First-principles data

1. rhombohedral NdPrSb<sub>2</sub> [No. 166]: r²SCAN+rVV10 volume 33 Å³ per atom
2. Na2HfF6 [P-31m]: PBE0 volume 14 Å³ per atom
3. trigonal NiZrP<sub>8</sub> [No. 163]: r2SCAN volume 16 Å³ per atom
4. hexagonal WLiCsO<sub>4</sub> [No. 173], spin polarization neglected: r2SCAN volume 20 Å³ per atom
5. tetragonal Os<sub>2</sub>BaB<sub>2</sub> [No. 139]: r²SCAN+rVV10 volume 18 Å³ per atom
6. rhombohedral InBiSe [No. 166]: r2SCAN volume 34 Å³ per atom
7. trigonal Al<sub>2</sub>Rb<sub>2</sub>Sb<sub>2</sub>O<sub>7</sub> [No. 164]: HSE06 volume 18 Å³ per atom
8. tolovkite (IrSbS) [P213]: r2SCAN volume 19 Å³ per atom [lab value: IrSbS (Pca21): volume = 18.23 Å³/atom (diffraction)]
9. tetragonal PbCs<sub>2</sub>Cl<sub>2</sub>F<sub>2</sub> [No. 139]: r²SCAN+rVV10 volume 29 Å³ per atom
10. hexagonal Os<sub>3</sub>ReLa<sub>2</sub> [No. 194]: r2SCAN volume 19 Å³ per atom
11. cubic SnLi [No. 198]: r2SCAN volume 21 Å³ per atom [lab value: SnLi (P2/m): volume = 20.53 Å³/atom (diffraction)]
12. monoclinic RhTe<sub>2</sub> [No. 12]: r2SCAN volume 24 Å³ per atom [lab value: RhTe2 (Pa-3): volume = 22.27 Å³/atom (diffraction)]
13. tetragonal Bi<sub>2</sub>PdLa [No. 129]: r²SCAN+rVV10 volume 27 Å³ per atom
14. CaSnI4 [Pmm2]: rev-vdW-DF2 volume 41 Å³ per atom
15. YSbO2I2 [Cm]: optB86b-vdW volume 24 Å³ per atom
16. (HF)4(ClF) [Cm]: r²SCAN+D4 volume 16 Å³ per atom